DFT results

chalcopyrite copper gallium selenide, ε_biax = +1.5% in the (001) plane / DFT-PBE (remark: without LO-TO splitting) / highest Γ-point phonon frequency: 224 1/cm [lab value: unstrained CuGaSe2 (I-42d): highest zone-centre phonon = 257 cm⁻¹ (polarised infrared reflectivity)]
Ga2SeTe (R3m), uniaxial strain ε = +2.25% along [1-100] / revPBE+D3 (remark: without LO-TO splitting) / highest Γ-point phonon frequency: 289 1/cm